First-principles data

| Crystal | Symmetry | Case | expt. | Method | Remark | Result |
|---|---|---|---|---|---|---|
| hexagonal Pd8In3Sn | P-6m2, No. 187 | - | - | MACE-MPA-0 (machine-learned potential) | - | shear modulus (Hill average) 24.24 GPa; Young's modulus (Hill average) 68.13 GPa; elastic constant C11 178.8 GPa; elastic constant C12 135.6 GPa; elastic constant C13 64.44 GPa; elastic constant C33 198.0 GPa |
| SnSi4C5 | I-4m2 | +1.8% shear strain between [100] and [001] | - | MACE-MPA-0 (machine-learned potential) | - | energy relative to the unstrained cell 1.843 meV/atom; shear stress 2.846 GPa |
| cubic La5Ni3In2 | I213, No. 199 | - | - | DFT-PBE | - | magnetic moment 0.00 μB/atom |
| rhombohedral ordered InSe0.5S0.5 | R3m, No. 160 | +0.75% [0001] uniaxial strain | - | PBE+D3(BJ) | without LO-TO splitting | highest zone-center phonon 262 cm-1 |
| orthorhombic IrNiSi | Amm2, No. 38 | - | - | DFT-PBEsol | - | formation energy -0.49 eV/atom |
| Heusler TiCo2Sn | - | - | - | DFT-PBEsol | doubtful | density of states within about 0.2 eV of the Fermi level 0.422 states/eV per atom; spin polarisation near the Fermi level 35.22 % |
| rhombohedral RuIr | R-3m, No. 166 | - | - | MACE-MPA-0 (machine-learned potential) | - | formation energy 0.00 eV/atom |
| monoclinic LiLa2RuO6 | P21/c, No. 14 | +0.75% [010] uniaxial strain | unstrained LiLa2RuO6 (P21/c): volume = 12.20 Å³/atom (diffraction) | MACE-MPA-0 (machine-learned potential) | not the ground state | volume 12.6 Å³/atom |
| hexagonal MnSe | P63/mmc, No. 194 | - | MnSe (P63mc): volume = 24.70 Å³/atom (diffraction) | MS2 | not the ground state; doubtful | volume 20.1 Å³/atom |
| tetragonal RbNaNiF4 | I4mm, No. 107 | with the lattice vectors of KNaNiF4 | - | vdW-DF-cx | - | largest spin moment on one atom 1.669 μB |
| orthorhombic LiZnF3 | Pnma, No. 62 | - | - | DFT-PBE | - | formation energy -2.52 eV/atom |
| α-Ti | - | - | - | DFT-r2SCAN | - | density of states within about 0.2 eV of the Fermi level 0.836 states/eV per atom; mean Fermi velocity 3.339 10⁵ m/s |